Simulation summary

| Crystal | Symmetry | Case | measured | Method | Atomic volume [A^3/atom] |
|---|---|---|---|---|---|
| alpha-quartz O2Si | - | - | volume = 12.54 Å³/atom (diffraction) | PBE | 13 |
| In3N4Sc | P3m1, no. 156 | - | - | MACE-MPA-0 (machine-learned potential) | 16 |
| As4GaLiSn2 | I-4, no. 82 | P = 3 GPa | - | PBE | 25 |
| Ti2NbAl5 | Pmm2 | -2% biaxial strain in the (100) plane | - | PBE | 16 |